When AgCu [Pm-3m, no. 221] is calculated with vdW-DF-cx (remark: without LO-TO splitting), the highest optical phonon frequency at Γ is 194 cm-1.
We ran MACE-MPA-0 (machine-learned potential) on AuCu6Zn [P4/mmm] and found that its elastic tensor component C44 is 70.45 GPa, its ν (Hill average) is 0.352, its aggregate compressional wave velocity V_P is 4.244 km s⁻¹, its S-wave velocity of the polycrystalline material is 2.029 km s⁻¹ and its Θ_D (elastic) is 288.4 K.
When CaCu2SiSe4 [I-42m, no. 121] is calculated with DFT-HSE06, the calculated energy band gap is 2.30 eV.
We ran AK13 on CaTlSeI [R3m, no. 160] (remark: doubtful) and found that its m_e* is 1.19 m0.
We ran DD-r²SCANH+SOC on BaZnOSe [P6_3mc, no. 186] (lattice fixed to that of BaZnOS) and found that its calculated energy band gap is 4.00 eV.
We ran PBEsol0 on Mn2As2O7 [C2/m, no. 12] (remark: not the ground state) and found that its magnetic moment is 0.91 μB/atom.
When TiTaPdAl3 [Amm2, no. 38] is calculated with MACE-MPA-0 (machine-learned potential), the ΔH_f is -0.43 eV/atom.
When CsRbSbF5 [Amm2] (-1.6% biaxial strain in the (100) plane) is calculated with DSH, the calculated energy band gap is 8.56 eV.
We ran SevenNet-l3i5 (machine-learned potential) on Mn2Fe2In3Ga [Fmmm, no. 69] (remark: not the ground state; doubtful: it relaxed to a cell whose proportions differ from the given one's by over 8%) and found that its volume per atom is 16.1 Å³ per atom.
When YCu2GeP [I4mm, no. 107] is calculated with AM05, the ΔH_f is -0.61 eV/atom.
When KGeSb [P6_3mc, no. 186] is calculated with DFT-PBEsol (remark: doubtful: the gap is so narrow that the bands may be inverted), the hole conductivity effective mass (directional harmonic mean) is 0.239 m0.
When Ta2WCN2 [Amm2, no. 38] is calculated with PET-MAD-S 1.6 (machine-learned potential), the lowest ω_opt(Γ) (< 0 if imaginary) is 129.7 cm-1.
We ran DSH on AgBiSTe [R3m, no. 160] and found that its calculated energy band gap is 1.01 eV.
When zinc-blende InSb [F-43m] (+2% uniaxial strain along [110]) is calculated with DFT-r2SCAN (remark: without LO-TO splitting), the highest optical phonon frequency at Γ is 174 cm-1. Measurements on unstrained InSb (F-43m) find a highest zone-centre phonon of 184.8 cm⁻¹.
We ran MACE-MPA-0 (machine-learned potential) on CoIn4 [I4/mmm] and found that its Θ_D (elastic) is 174.1 K.
When CaLaAuGa [F-43m] is calculated with PET-OMat-S (machine-learned potential), the lowest ω_opt(Γ) (< 0 if imaginary) is 57.75 cm-1.
When InNbO4 [C2/m, no. 12] is calculated with DFT-PBEsol, the volume per atom is 14.2 Å³ per atom. When InNbO4 (P2/c) is measured, the volume is 11.96 Å³/atom (diffraction).
When Ba2CrSbO6 [Fm-3m, no. 225] is calculated with DFT-r2SCAN, the volume per atom is 13.1 Å³ per atom.
When 2H-NbS2 is calculated with rev-vdW-DF2 (remark: without LO-TO splitting), the highest optical phonon frequency at Γ is 399 cm-1. As measured, NbS2 (3-layer polytype, R3m) has a highest zone-centre phonon of 450 cm⁻¹ (Raman spectroscopy).
We ran DFT-HSE06 on Nb2Pd3 [Immm, no. 71] (under uniaxial strain of +1.5% in the [010] direction) and found that its DOS within ~0.2 eV of E_F is 0.575 states/eV per atom, its E_strained − E_unstrained is 1.683 meV atom⁻¹ and its uniaxial stress σ (positive in tension) is 2.367 GPa.
When CrB4 [Immm, no. 71] (under uniaxial strain of -1.6% in the [100] direction) is calculated with MVS, the DOS within ~0.2 eV of E_F is 0.086 states/eV per atom.
When PbS [P21/m] (at 1.5 GPa) is calculated with DFT-PBEsol (remark: doubtful), the orientationally averaged electronic relative permittivity ε_r,∞ is 12.91 and the long-wavelength index of refraction (isotropic average) is 3.594. Experimentally, PbS (Fm-3m) at ambient pressure has a refractive index of 4 (at 1000 nm). Experimentally, PbS (phase not stated) at ambient pressure has an electronic permittivity of 17.2 (optical frequency).
We ran DFT-PBEsol on TiO2 [Pna2_1, no. 33] and found that its maximum distance from O to its first-shell neighbors is 1.804 Å.
When InGaAl3P5 [R3m, no. 160] is calculated with DFT-PBEsol, the bulk elastic modulus is 82 GPa.
We ran DFT-HSE06 on MgCdSi2Sb2As2 [C2, no. 5] and found that its avg. distance from As to its 4 NNs is 2.535 Å and its avg. distance from Sb to its 4 NNs is 2.671 Å.
When RhPt2Zn [Cmmm, no. 65] is calculated with DFT (LDA), the lowest ω_opt(Γ) (< 0 if imaginary) is 64.85 cm-1.
We ran DFT-PBEsol on Li2Sn2Se3 [C2/m] and found that its volume per atom is 23.3 Å³ per atom.
We ran SCAN on ScZr2Si [I-4m2, no. 119] and found that its DOS within ~0.2 eV of E_F is 0.903 states/eV per atom and its mean magnitude of the group velocity on the Fermi surface is 2.715 10⁵ m/s.
We ran DFT-r2SCAN on AlAsO4 [I-4, no. 82] ((001) biaxial strain, ε = +2%) and found that its E_strained − E_unstrained is 0.859 meV atom⁻¹ and its average in-plane stress (tensile positive) is 0.667 GPa.
We ran MS1 on CdZn3S4 [Amm2, no. 38] ((001) biaxial strain, ε = -0.8%) and found that its volume per atom is 21.1 Å³ per atom.
We ran DFT-r2SCAN on TiV4AlC2 [P-6m2, no. 187] and found that its volume per atom is 12.1 Å³ per atom.
When TiAu2 [I4/mmm, no. 139] is calculated with DFT-HSE06 (remark: without LO-TO splitting), the highest optical phonon frequency at Γ is 222 cm-1.